Computed values

Task: estimate the DFT-LDA result for the (010) surface plane of CoFe2 (Cmmm) (film thickness 17.6 Å).
Answer: mean distance to the nearest neighbour 2.380 Å, distance between the film's outermost nuclei 15.68 Å and shortest distance between two atoms 2.325 Å

Task: estimate the MACE-MPA-0 (machine-learned potential) result for a neutral germanium vacancy (V_Ge) in Ge3Si3N8 (P-6) (28-atom simulation cell, with respect to the elemental phases).
Answer: formation energy 9.2 eV

Q: What does GGA-PBE give for the (100) surface plane of TaVN (P4/nmm) (film thickness 6.1 Å)?
A: The surface energy is 3.0 J/m2.

Q: What does GGA-PBE give for alpha-quartz germanium dioxide?
A: The volume is 14 Å³/atom.
Experiment gives it a volume of 13.53 Å³/atom (diffraction).

Task: estimate the vdW-DF-cx result for neutral antisite tin on the germanium sublattice (Sn_Ge) (site 1 of 3) in Sn2Ge3Se3Te2 (Cm) (supercell size: 30 atoms).
Answer: calculated gap between filled and empty levels 0.161 eV

Q: What does PET-MAD-S 1.6+D3(BJ) (machine-learned potential) give for Ga4Se3S3 (P1)?
A: The volume is 23 Å³/atom.

Q: What does GGA-PBEsol give for WGeSi (C2/m)?
A: The density of states within about 0.4 eV of the Fermi level is 0.189 states/eV per atom.

Task: estimate the SevenNet-0 (machine-learned potential) result for Zn2SiO4 (Pbam).
Answer: formation energy -1.9 eV/atom
In experiments on Zn2SiO4 (trigonal, R-3), the formation enthalpy is -1642 kJ/mol.

Q: What does GGA-PBEsol give for the (001) surface plane of MoCrSi2 (P21) (film thickness 9.4 Å)?
A: The surface energy is 2.5 J/m2.

Q: What does GGA-PBE give for a titanium-for-tantalum substitution (Ti_Ta) (next to 8 Ta) in Ta7Nb (Im-3m) (1-in-28 replacement)?
A: The density of states within about 0.4 eV of the Fermi level is 1.353 states/eV per atom.

Q: What does PET-MAD-S 1.6 (machine-learned potential) give for the (100) surface plane of PbCd2S3 (Imm2) (film thickness 8.4 Å)?
A: The surface energy is 0.3 J/m2.

Task: estimate the GGA-PBEsol result for the (001) surface of scheelite-type PbWO4 (I41/a) (9.2 Å film).
Answer: ionization energy 7.3 eV